CsAu₃Se₂ (P3̄m1), -1.5% biaxial strain in the (10-10) plane
functional: r²SCAN
frequency of the lowest Γ-point optical mode (negative values denote imaginary frequencies): 35.98 cm^-1

Ga₃Al₂P₂Sb₃ (Imm2)
functional: PBE
orientationally averaged effective hole mass (harmonic average): 0.148 m0

WHfS₃Te (P6̄m2)
functional: PBE+D3(BJ)
heat of formation: -0.9 eV/atom

VAsCl (Amm2), -1.6% uniaxial strain along [001]
functional: PBE+D3(BJ)
theoretical E_gap: 0.0 eV

KScTi₂O₆ (P4/mmm)
functional: MACE-MPA-0 (machine-learned potential)
heat of formation: -2.9 eV/atom

Bi₃InN₄ (I4/mmm), on the lattice of Y3InN4
functional: PBEsol
⟨d_NN⟩: 2.338 Å
average of the 6 shortest interatomic distances from the Bi site: 2.429 Å

Pt₂SbAs (P6̄m2)
functional: PW91
⟨v_F⟩: 6.906 10⁵ m/s

ZrTiVN₃ (P3m1), -1% biaxial strain in the (11-20) plane
functional: PBEsol
V/N: 10 A^3/atom

MgCuPCl (I4̄m2)
functional: WC
remark: doubtful: it includes the strain energy of another functional's geometry
heat of formation: -0.5 eV/atom

Ga5Al3N8 (Cm), -1.2% biaxial strain in the (001) plane
functional: PBE
V/N: 11 A^3/atom

Ru2NiGe2Si (P3m1)
functional: r²SCAN
remark: doubtful: it includes the strain energy of another functional's geometry
heat of formation: -0.1 eV/atom

Nb₅Si₃ (I4/mcm), +3% biaxial strain in the (001) plane, other dimensions held
functional: PBE
average DOS within approximately ±0.4 eV of the Fermi level: 0.455 states/eV per atom

GeSi₃ (C2/m), at 3 GPa
functional: PET-OMat-S (machine-learned potential)
remark: without LO-TO splitting
top zone-centre optical mode: 513 cm^-1
experiment: Si0.75Ge0.25 (diamond-type random alloy, Fd-3m): highest zone-centre phonon 502 cm⁻¹ (film, 300 K, Raman scattering)

SnSi₇C₈ (Pm), +4.5% shear strain between [010] and [001]
functional: GFN1-xTB (tight binding)
average electron effective mass: 0.58 m0

Ag₅In₃Sb₄ (Pmm2), +1.6% biaxial strain in the (001) plane
functional: PBEsol
largest Ag–ligand distance in the first coordination shell: 3.370 Å
lattice strain perpendicular to the (001) planes: -2.439 %

Hf₄ZrO₁₀ (C2/m)
functional: LDA
theoretical minimum direct band gap: 3.537 eV

Li3AlAs2Mo2O14 (P-1), +2.4% uniaxial strain along [001]
functional: r2SCAN+rVV10
theoretical E_gap: 3.2 eV

D022 NbAl3 (I4/mmm), +3.6% uniaxial strain along [001], other dimensions held
functional: PBEsol
frequency of the lowest Γ-point optical mode (negative values denote imaginary frequencies): 157.5 cm^-1

BaCaHf₂O₆ (I4̄2m), on the lattice of SrCaHf2O6
functional: HSE06@PBE
theoretical E_gap: 6.0 eV

GePb₄C₅ (R3m)
functional: rev-vdW-DF2
heat of formation: 1.2 eV/atom

β-Hg2MoO4 (P21/c), +2.4% uniaxial strain along [001], other dimensions held
functional: HSE06@PBE
theoretical minimum direct band gap: 3.023 eV

SnO (Cmce)
functional: PBE0
theoretical E_gap: 2.8 eV
experiment: SnO (P4/nmm): band gap 0.7 eV

SnSi₂O₆ (C222)
functional: PBE
frequency of the lowest Γ-point optical mode (negative values denote imaginary frequencies): -79.25 cm^-1
average ε_∞: 2.561

CdHgPBr (Pmm2), +1.5% uniaxial strain along [010], other dimensions held
functional: PBEsol
⟨d_NN⟩: 2.546 Å
shortest Br–neighbor distance in the first coordination shell: 2.798 Å
largest Br–ligand distance in the first coordination shell: 3.099 Å